DFT results

ZnAg$_2$SiSSe$_3$ [Cm] ((100) in-plane biaxial strain of -1.6%) was studied in PET-OMAD-S (machine-learned potential), where its energy relative to the unstrained cell equals 3.680 meV/atom and its mean in-plane stress, positive in tension equals -1.663 GPa. KTaN2 [I-42d] was studied in DD-r²SCANH, where its calculated smallest direct gap equals 4.175 eV. As measured, KTaN2 (Pbca) has a band gap of 2.5 eV (powder, diffuse reflectance). Within r2SCAN, AlMg$_2$Li$_3$Y$_3$La$_3$ [Imm2] (with the lattice vectors of La$_3$Y$_3$Zn$_3$Mg$_2$Al) (remark: without LO-TO splitting) is found to have a highest zone-center phonon of 310 cm⁻¹. Pt$_3$Nb$_5$ [Cmmm] was studied in PET-MAD-S 1.6 (machine-learned potential) (remark: doubtful: it relaxed to a cell whose proportions differ from the given one's by over 8%), where its formation energy equals -0.5 eV per atom.